Formula; Space group; System; Functional; V/N [Å3/atom]; experiment
Li₇TaO₆; R3; +1.2% uniaxial deformation along [0001]; PBEsol; 9.2; -
PbSn4SeTe4; I4mm; -; PBEsol; 30.7; -
1T-hafnium(IV) selenide; P3̄m1; -; r2SCAN+D3(BJ); 25.1; -
Ir4Pd2In5Ga; I4/mmm; -; PBEsol; 16.3; -
HgPb₂Sn₂Te₅; Imm2; -; HSE06; 32.2; -
HfZrS2Se2; Cm; -; rev-vdW-DF2; 23.6; -
disodium disulfide (NaS); C2/m; -; PBEsol; 20.9; NaS (R-3m): volume 26.23 Å³/atom (diffraction)
Rh₃P₂; P4̄m2; -; MACE-MPA-0 (machine-learned potential); 14.5; -
CuGeP2; I-42d; -1% biaxial strain in the (001) plane; PET-OMat-S (machine-learned potential); 19.0; -
SrSnP; P4/nmm; -; PET-OMAD-S (machine-learned potential); 27.7; -
dizirconium carbide (Zr₂C); P3̄m1; -; r2SCAN; 17.5; -
MgHg₂ZnSe₄; R3m; +0.8% uniaxial deformation along [0001]; rVV10; 28.4; -
Ge₄S₃Te; R3m; -; PBEsol; 24.0; -
Mg3ZnS2Se2; C2; -; PBEsol; 23.4; -
Cu4SnP10; R3m; -; PBEsol; 17.6; -
BaCaAs₂; P6̄m2; -2% uniaxial deformation along [11̄00]; HSEsol+SOC; 30.3; -
Mg₂AuGa₃; Pmm2; -; r2SCAN+rVV10; 18.1; -
HgGa4Sb4Te; R3m; +1% uniaxial strain along [11-20]; r2SCAN; 30.2; -
Ga₃Al₂P₅; Imm2; -; r2SCAN; 20.4; -
TlScF₆; R3̄; pressure: 5 GPa; HISS; 13.4; -
Ba₂MgCd₃Ge₄; C222; biaxially strained by -1% in the (001) plane; r2SCAN; 24.6; -
In₅Ga₂Sb₃As₄; R3m; -1.2% uniaxial deformation along [0001]; CHGNet 0.3.0 (machine-learned potential); 30.4; -
AgHSe; Aem2; biaxially strained by +2% in the (100) plane; SCAN+rVV10; 20.3; -
TiVSi₂; Pmc2₁; -; r2SCAN; 13.8; -
rock-salt HfN; Fm-3m; -; MS2; 11.4; volume 11.53 Å³/atom (diffraction)
PbGeTeO₆; P312; -; r2SCAN; 13.7; -
Lu2In3Ga3N8; P3m1; -; HSE06; 14.3; -
Ca₃Sn₂PbTe₆; C2/m; biaxially strained by +1% in the (001) plane; r2SCAN; 33.4; -
MgBiO₃; R3̄; biaxially strained by -2% in the (101̄0) plane; HISS; 12.8; -
InCl₂I; C2/m; -; MACE-MPA-0+D3(BJ) (machine-learned potential); 37.0; -
calcium-intercalated graphite (CaC₆); -; -; LDA; 10.0; -
CeCoGe3; I4mm; -0.5% uniaxial strain along [100]; r2SCAN; 17.8; unstrained CeCoGe3 (I4mm): volume 18.34 Å³/atom (diffraction)